Computed values

Compound & Symmetry & System & experiment & Method & Remark & Average volume per atom [Å³ per atom] \\
\hline
NbRuRhGa & P4mm & - & - & PBE & - & 15.0 \\
rock-salt ScAs & Fm-3m & - & volume = 20.39 Å³/atom (diffraction) & PBE & - & 20.6 \\
ScAlN2 & R-3m & - & - & PBEsol & - & 9.7 \\
face-centered cubic Ag & - & - & volume = 17.05 Å³/atom (293 K, diffraction) & PBEsol & - & 16.6 \\
SrAg5 & P6/mmm & - & volume = 21.29 Å³/atom (diffraction) & PBE & - & 22.3 \\
InTe & Fm-3m & under 8 GPa & InTe (Fm-3m) at ambient pressure: volume = 29.22 Å³/atom (diffraction) & PET-OMat-S (machine-learned potential) & - & 26.9 \\
Ta & Im-3m & -1.5% biaxial strain in the (001) plane & unstrained Ta (Im-3m): volume = 18.01 Å³/atom (diffraction) & PBE & - & 18.1 \\
Rb & Im-3m & +0.8% biaxial strain in the (111) plane & unstrained Rb (Im-3m): volume = 87.10 Å³/atom (5 K, diffraction) & r2SCAN & - & 95.9 \\
LiBeAs & P4/nmm & - & volume = 14.57 Å³/atom (diffraction) & LDA & - & 13.6 \\
TaNbC2 & P-6m2 & - & - & PBE & - & 11.6 \\
CoNiSi$_{4}$ & R-3m & - & - & PET-OMat-S (machine-learned potential) & - & 13.0 \\
MgBe & Pmma & - & - & PBEsol & - & 14.6 \\
TiTaGe$_{2}$ & P4/mmm & - & - & LDA & - & 15.6 \\
β-Sn & I41/amd & - & volume = 27.06 Å³/atom (298 K, diffraction) & PBEsol & - & 26.9 \\
K & Im-3m & - & volume = 71.77 Å³/atom (66 K, diffraction) & PBEsol & doubtful & 70.7 \\
Ti & P6/mmm & (0001)-plane biaxial strain: -0.5% & unstrained Ti (P63/mmc): volume = 17.66 Å³/atom (diffraction) & GFN1-xTB (tight binding) & - & 18.1 \\
wurtzite AlN & - & - & volume = 10.43 Å³/atom (diffraction) & PET-MAD-S 1.6 (machine-learned potential) & - & 10.4 \\
wurtzite CdTe & - & under 4.5 GPa & CdTe (F-43m) at ambient pressure: volume = 34.01 Å³/atom (diffraction) & Stillinger-Weber (force field) & - & 30.2 \\
Rb3KH4 & Pm-3m & - & - & PBEsol & - & 25.1 \\
rock-salt TiC & Fm-3m & under 6 GPa & TiC (Fm-3m) at ambient pressure: volume = 10.13 Å³/atom (diffraction) & MS2 & - & 9.9 \\
antifluorite Na$_{2}$S & Fm-3m & under 4 GPa & Na2S (Fm-3m) at ambient pressure: volume = 23.39 Å³/atom (diffraction) & PBEsol & - & 20.5 \\
NbV & Pm-3m & - & - & PBE & - & 15.8 \\
rutile SnO2 & P42/mnm & -1% biaxial strain in the (001) plane & unstrained SnO2 (P42/mnm): volume = 11.92 Å³/atom (diffraction) & PBEsol & - & 12.0 \\
RhO$_{2}$ & P4$_{2}$/mnm & - & - & PBEsol & - & 10.2 \\
wurtzite ZnSe & P63mc & - & volume = 22.39 Å³/atom (diffraction) & MS2 & - & 22.6 \\
D022 NbAl$_{3}$ & - & - & - & PBEsol & - & 15.7 \\
SrTl & Pm-3m & - & volume = 32.92 Å³/atom (diffraction) & PBE & - & 35.3 \\
rock-salt NbC & - & - & volume = 11.16 Å³/atom (diffraction) & vdW-DF-cx & - & 11.1 \\
CaRu2P2 & I4/mmm & - & - & PBEsol & - & 15.6 \\
KZnAs & P63/mmc & +1.5% uniaxial strain along [0001] & unstrained KZnAs (P63/mmc): volume = 26.43 Å³/atom (diffraction) & PET-OMat-S (machine-learned potential) & - & 27.8 \\
D022-TiGa3 & I4/mmm & - & volume = 15.75 Å³/atom (diffraction) & r2SCAN & - & 15.4 \\
SrCd$_{2}$Si$_{2}$ & I4/mmm & - & - & PET-OMAD-S (machine-learned potential) & - & 21.7 \\